## orthorhombic zinc silicon nitride, under biaxial strain of -0.5% in the (001) plane
PBEsol+D3 results
energy relative to the unstrained cell: 0.773 meV/atom
mean in-plane stress, positive in tension: -2.454 GPa

## VZr (space group Pm-3m), +1.2% axial strain in the [001] direction
MACE-MPA-0 (machine-learned potential) results
volume: 18.6 Å³ per atom

## Ga3SeS2 (space group C2/m), -0.8% biaxial strain in the (010) plane
r2SCAN+rVV10 results
mean electron effective mass: 0.34 electron masses

## ZrGeSi2O8 (space group P3m1)
r2SCAN results
calculated band gap: 4.80 eV

## PtSTe (space group P3m1), at 0.5 GPa
LDA results
density of states within about 0.2 eV of the Fermi level: 0.275 states/eV per atom
mean Fermi velocity: 4.676 10⁵ m/s

## W4Se7Te (space group P3m1), -3% biaxial strain in the (0001) plane
PBE results
calculated smallest direct gap: 1.122 eV

## ordered LiTa0.5Nb0.5O3 (space group R-3), +4.5% shear, axes [11-20] and [1-100]
HSE06@PBE results
calculated smallest direct gap: 4.751 eV

## YScV2Si4S4 (space group I4mm), +1.6% biaxial strain in the (001) plane
PET-MAD-S 1.6 (machine-learned potential) results
volume: 16.4 Å³ per atom

## ScHfN2F (space group P-6m2)
PET-MAD-S 1.6 (machine-learned potential) results
remark: without LO-TO splitting
highest zone-center phonon frequency: 785 cm⁻¹

## MgMnO2 (space group P3m1)
SevenNet-0 (machine-learned potential) results
volume: 13.2 Å³ per atom

## BiCrS2Br2 (space group Pmm2)
rev-vdW-DF2 results
longest distance from Br to its first shell of neighbours: 2.912 Å

## BiFeO3 (space group R3m), at 4 GPa
PET-OMat-S (machine-learned potential) results
volume: 12.9 Å³ per atom
experiment: BiFeO3 (R3c) at ambient pressure: volume = 12.47 Å³/atom (295 K, diffraction)

## Pt2CuHg (space group Fm-3m)
PET-MAD-S 1.6 (machine-learned potential) results
remark: without LO-TO splitting
highest zone-center phonon frequency: 155 cm⁻¹

## RuCoNi2 (space group F-43m), constrained to the FeCoNi2 lattice
PBE results
mean distance to the nearest neighbour: 2.446 Å
mean distance from the Ru site to its 8 nearest neighbours: 2.446 Å

## ordered PbZr0.5Ti0.5O3 (space group R3m)
r2SCAN+rVV10 results
remark: doubtful: it includes the strain energy of another functional's geometry
formation energy: -2.74 eV per atom

## B2NP (space group P-6m2)
r2SCAN+rVV10 results
lowest optical phonon at the zone centre (negative if imaginary): -181.0 cm⁻¹

## ZrWS3Te (space group P3m1)
SCAN results
remark: doubtful: it includes the strain energy of another functional's geometry
formation energy: -0.86 eV per atom

## Ge3Ga2Te6 (space group R3m), under biaxial strain of +2% in the (0001) plane
rev-vdW-DF2 results
lattice constant a: 4.194 Å
lattice constant c: 60.08 Å
density: 6.112 g/cm³
mean distance to the nearest neighbour: 2.844 Å
shortest distance from Te to its first shell of neighbours: 2.821 Å
longest distance from Te to its first shell of neighbours: 3.007 Å

## ordered Ta0.5Nb0.5OS (space group Cm)
r2SCAN+rVV10 results
calculated band gap: 0.00 eV

## magnesium stannide (Mg2Sn) (space group Fm-3m), constrained to the Mg2Ge lattice
PBEsol results
mean distance to the nearest neighbour: 2.757 Å
mean distance from the Sn site to its 8 nearest neighbours: 2.757 Å

## In2Ga2P3Sb (space group Cmm2)
PET-OMAD-S (machine-learned potential) results
lowest optical phonon at the zone centre (negative if imaginary): 52.34 cm⁻¹

## A-type yttria (space group P-3m1)
PBE results
hole mass (harmonic mean over directions): 0.901 m_e

## VPtSi (space group F-43m)
SCAN results
remark: doubtful: it includes the strain energy of another functional's geometry
formation energy: -0.72 eV per atom

## CoNiCu (space group P3m1)
LDA results
density of states within about 0.2 eV of the Fermi level: 1.067 states/eV per atom
mean Fermi velocity: 2.948 10⁵ m/s
spin polarisation near the Fermi level: -65.55 %
largest spin moment on one atom: 1.514 μB

## InGaAsBi (space group Cm), constrained to the InGaAsSb lattice
PBEsol results
remark: doubtful
density of states within about 0.2 eV of the Fermi level: 0.052 states/eV per atom

## Rb2PbO3 (space group Cmcm), +1.6% axial strain in the [100] direction
SevenNet-0 (machine-learned potential) results
volume: 21.6 Å³ per atom
experiment: unstrained Rb2PbO3 (Cmc21): volume = 20.34 Å³/atom (diffraction)

## orthorhombic perovskite BTO, under biaxial strain of -1% in the (100) plane
rigid-ion Morse (force field) results
remark: doubtful
volume: 12.7 Å³ per atom
experiment: unstrained BaTiO3 (Amm2): volume = 12.87 Å³/atom (diffraction)

## β-germanium nitride
PBE results
mean electron effective mass: 0.22 electron masses

## Ti2VWMn4 (space group R-3m)
LDA results
net magnetic moment: 0.00 μB per atom

## TiTa (space group Cmmm), +2.4% axial strain in the [100] direction
CHGNet 0.3.0 (machine-learned potential) results
volume: 17.7 Å³ per atom

## Cs2PdI6 (space group I4/mmm), under biaxial strain of +1% in the (001) plane
PBEsol results
remark: doubtful: the gap is so narrow that the bands may be inverted
mean electron effective mass: 0.15 electron masses

## CoNiSi2 (space group P4/mmm), under biaxial strain of -2.4% in the (100) plane
PBE results
density of states within about 0.2 eV of the Fermi level: 0.548 states/eV per atom